Within DFT-r2SCAN, ZnMg2C3N6 (C2/m) (at 16 GPa) is found to have a computed electronic band gap of 3.68 eV.

Within DFT-HSE06, ruthenium monosilicide (Cmcm) is found to have a computed electronic band gap of 0.00 eV. As measured, RuSi (P213) has a band gap of 0.31 eV (activated resistivity).

Within HSE06+D3(BJ), SbN2F5 (Immm) is found to have a computed electronic band gap of 6.67 eV.

CsC2O2 (C2/m) (+2.4% uniaxial strain along [010], other dimensions held) was studied in GLLB-SC, where its computed electronic band gap equals 4.63 eV.